Simulation summary

beta-TaNO, -2.4% uniaxial strain along [001]
functional: DFT-PBE
energy relative to the unstrained cell: 8.053 meV/atom
uniaxial stress, positive in tension: -9.598 GPa

TiZr2N3 (space group C2/m), C2/m order with 44% unlike pairs
functional: BLYP
density of states within about 0.4 eV of the Fermi level: 0.389 states/eV per atom

Ni3PtFe3 (space group R3m)
functional: DFT-PBE
energy of formation: 0.01 eV/atom

HfZrTi2O8 (space group I-4)
functional: GW (G0W0@PBE)
calculated band gap: 4.88 eV

ordered Hf0.5Zr0.5SSe, two-dimensional (2D) nanosheet, -1.5% biaxial strain in its plane
functional: PBE0@PBE
calculated band gap: 2.02 eV

TaSi4Ge5 (space group Cm)
functional: PET-OMat-S (machine-learned potential)
energy of formation: 0.29 eV/atom

VZrHfN3 (space group P3m1)
functional: SevenNet-0 (machine-learned potential)
lowest optical phonon at the zone centre (negative if imaginary): 43.61 cm⁻¹

ordered Al0.5Ga0.5N (space group P4/mmm), on the lattice of ScGaN2
functional: PET-OMat-S (machine-learned potential)
bulk modulus: 94 GPa

MoTiSi (space group P-62m)
functional: PET-OMat-S (machine-learned potential)
shear modulus (Hill average): 83.37 GPa
Young's modulus (Hill average): 217.4 GPa
elastic constant C11: 312.3 GPa
elastic constant C12: 143.8 GPa
elastic constant C13: 130.1 GPa
elastic constant C33: 243.8 GPa

Zn3S2Se (space group Cc), -2.4% uniaxial strain along [100], other dimensions held
functional: Stillinger-Weber (force field)
energy relative to the unstrained cell: 5.204 meV/atom
uniaxial stress, positive in tension: -3.306 GPa

AlGaO3 (space group I4/mcm), at 16 GPa
functional: DFT-PBEsol
calculated band gap: 0.64 eV
expt.: AlGaO3 (alloy, R-3c): band gap 6.45 eV (film, XPS energy-loss onset)

Sr2MnTl2O6 (space group I4/mmm)
functional: PBE+U
volume: 15.0 Å³/atom

CrMgPBr (space group Pmm2), +1.5% shear strain between [010] and [001]
functional: DFT-r2SCAN
net moment: 1.00 μB/atom

Co2CuScS4 (space group P4/mmm)
functional: DFT-PBE
calculated band gap: 0.00 eV

HfAs (space group Fm-3m)
functional: DFT-PBEsol
density of states within about 0.2 eV of the Fermi level: 0.445 states/eV per atom
mean Fermi velocity: 8.434 10⁵ m/s
shear modulus (Hill average): 65.11 GPa
Young's modulus (Hill average): 168.8 GPa
elastic constant C11: 348.5 GPa
elastic constant C12: 32.54 GPa

ReMo2TaS8 (space group P3m1)
functional: PBE+D3(BJ)
density: 6.432 g/cm³
mean distance to the nearest neighbour: 2.413 Å
lattice constant a: 3.201 Å
lattice constant c: 23.72 Å
mean distance from the Ta site to its 6 nearest neighbours: 2.446 Å

ordered In0.6Ga0.4P0.6As0.4 (space group Imm2), +0.75% biaxial strain in the (010) plane
functional: SevenNet-0 (machine-learned potential)
volume: 25.4 Å³/atom

ordered Cs0.5K0.5I (space group R-3m), at 2 GPa
functional: DFT-PBEsol
bulk modulus: 20 GPa

CaIrO3 (space group I4/mcm)
functional: DFT-r2SCAN
density of states within about 0.2 eV of the Fermi level: 0.496 states/eV per atom

MgCd2ZnS4 (space group R3m)
functional: DFT-PBEsol
remark: without LO-TO splitting
top optical phonon: 373 cm-1

Bi2S3 (space group R-3m), -1.5% biaxial strain in the (0001) plane
functional: r²SCAN+D3(BJ)
remark: without LO-TO splitting
top optical phonon: 281 cm-1

B2NSb (space group Cm)
functional: DFT-PBE
density: 5.102 g/cm³
mean distance to the nearest neighbour: 1.701 Å
lattice constant a: 6.875 Å
lattice constant b: 2.732 Å
lattice constant c: 5.455 Å
β of the conventional cell: 90.93 °

CuVBr2F (space group P2/m)
functional: AM05+U
largest spin moment on one atom: 2.715 μB

Fe4Co3Ni (space group I4/mmm), +2.4% biaxial strain in the (100) plane, other dimensions held
functional: rVV10
net moment: 2.12 μB/atom